Simulation summary

formula; space group; functional; result; measured
Y3RuIr2In2Sn; Amm2; r²SCAN; "elastic constant C44 28.4 GPa; elastic constant C55 54.3 GPa; elastic constant C66 51.3 GPa"; -
C8H18Cl2N2O2Zn; P-1; r2SCAN+rVV10; "elastic constant C44 9.9 GPa; elastic constant C55 5.4 GPa; elastic constant C66 4.5 GPa; elastic constant C14 -3.4 GPa; elastic constant C15 1.2 GPa; elastic constant C16 -2.0 GPa"; -
MnSbO4; Pbcn; r2SCAN+U; "elastic constant C11 222 GPa; elastic constant C12 120 GPa; elastic constant C13 127 GPa; elastic constant C22 262 GPa; elastic constant C23 125 GPa; elastic constant C33 304 GPa"; -
La2HfN2S2; I4/mmm; r²SCAN; "elastic constant C11 268 GPa; elastic constant C12 98.7 GPa; elastic constant C13 48.0 GPa; elastic constant C33 180 GPa; elastic constant C44 48.9 GPa; elastic constant C66 107 GPa"; -
RbCuAl(PO4)2; P21/c; r²SCAN; elastic constant C46 -6.5 GPa; -
Y2ScIrGa3Ge2; Amm2; r²SCAN; "elastic constant C44 56.5 GPa; elastic constant C55 87.0 GPa; elastic constant C66 91.0 GPa"; -
holmium(III) sulfide (Ho2S3); Pnma; r²SCAN; "elastic constant C11 164 GPa; elastic constant C12 51.7 GPa; elastic constant C13 68.0 GPa; elastic constant C22 172 GPa; elastic constant C23 53.2 GPa; elastic constant C33 115 GPa"; -
Ba3SrCa; Cmcm; r²SCAN; "elastic constant C44 9.6 GPa; elastic constant C55 1.9 GPa; elastic constant C66 9.1 GPa"; -
La2NiCu; P2_1/m; r²SCAN; "elastic constant C44 6.3 GPa; elastic constant C55 9.7 GPa; elastic constant C66 11.7 GPa; elastic constant C15 -0.8 GPa; elastic constant C25 2.5 GPa; elastic constant C35 -6.3 GPa"; -
Sc3HfIr2; Pmc2_1; r²SCAN; "elastic constant C11 152 GPa; elastic constant C12 100 GPa; elastic constant C13 94.7 GPa; elastic constant C22 161 GPa; elastic constant C23 69.4 GPa; elastic constant C33 131 GPa"; -
CoRh2Ge4; C2/m; r²SCAN; elastic constant C46 -5.0 GPa; -
MgMnSn4; I4/mcm; r²SCAN; "elastic constant C11 97.4 GPa; elastic constant C12 29.3 GPa; elastic constant C13 29.0 GPa; elastic constant C33 92.4 GPa; elastic constant C44 21.9 GPa; elastic constant C66 26.5 GPa"; -
MgTiZn6; P4/mmm; r²SCAN; "elastic constant C11 137 GPa; elastic constant C12 44.7 GPa; elastic constant C13 83.9 GPa; elastic constant C33 94.8 GPa; elastic constant C44 50.5 GPa; elastic constant C66 47.5 GPa"; -
MgCoSi; Pnma; r²SCAN; "elastic constant C44 65.3 GPa; elastic constant C55 68.9 GPa; elastic constant C66 58.3 GPa"; -
Mg2VWO6; P21/c; r2SCAN+U; "elastic constant C44 79.3 GPa; elastic constant C55 84.3 GPa; elastic constant C66 105 GPa; elastic constant C15 13.0 GPa; elastic constant C25 1.5 GPa; elastic constant C35 -3.3 GPa"; -
Sr3NiPtO6; R-3c; r2SCAN+U; "elastic constant C11 204 GPa; elastic constant C12 79.9 GPa; elastic constant C13 69.7 GPa; elastic constant C33 249 GPa; elastic constant C44 58.2 GPa; elastic constant C14 8.2 GPa"; -
Rb2NpF8; I4/mmm; r²SCAN; "elastic constant C11 19.4 GPa; elastic constant C12 13.8 GPa; elastic constant C13 16.9 GPa; elastic constant C33 32.0 GPa; elastic constant C44 7.2 GPa; elastic constant C66 5.3 GPa"; -
In4Sn4Bi; I4/mmm; r²SCAN; "elastic constant C11 63.2 GPa; elastic constant C12 27.8 GPa; elastic constant C13 44.4 GPa; elastic constant C33 48.1 GPa; elastic constant C44 8.8 GPa; elastic constant C66 -0.2 GPa"; -
scandium disilicide (ScSi2); C2/m; r²SCAN; elastic constant C46 -1.0 GPa; -
Hf2ON2; P1; r²SCAN; "elastic constant C24 0.6 GPa; elastic constant C25 2.5 GPa; elastic constant C26 -6.9 GPa; elastic constant C34 2.5 GPa; elastic constant C35 1.3 GPa; elastic constant C36 8.8 GPa"; -
ZrCu4Ag; F-43m; r²SCAN; "elastic constant C11 232 GPa; elastic constant C12 112 GPa; elastic constant C44 76.1 GPa"; -
cobalt metastannate (CoSnO3); R-3; r2SCAN+U; elastic constant C15 -6.7 GPa; -
Hf2TaVGe2; Immm; r²SCAN; "elastic constant C44 96.0 GPa; elastic constant C55 93.8 GPa; elastic constant C66 164 GPa"; -
cesium nickel chloride (CsNiCl3); P6_3/mmc; r2SCAN+U+rVV10; "elastic constant C11 39.3 GPa; elastic constant C12 13.7 GPa; elastic constant C13 8.5 GPa; elastic constant C33 66.4 GPa; elastic constant C44 8.1 GPa"; C11 = 35.8 GPa (295 K, ultrasonic phase comparison), C13 = 10 GPa (295 K, ultrasonic phase comparison), C33 = 62.5 GPa (295 K, ultrasonic phase comparison), C44 = 6 GPa (295 K, ultrasonic phase comparison)